CePdCd (P-62m): calculated and measured properties

Lattice constant a: calculated: GGA-PBEsol 7.539 Å | lab: 7.677 Å
Lattice constant c: calculated: GGA-PBEsol 3.977 Å | lab: 4.058 Å; 4.064 Å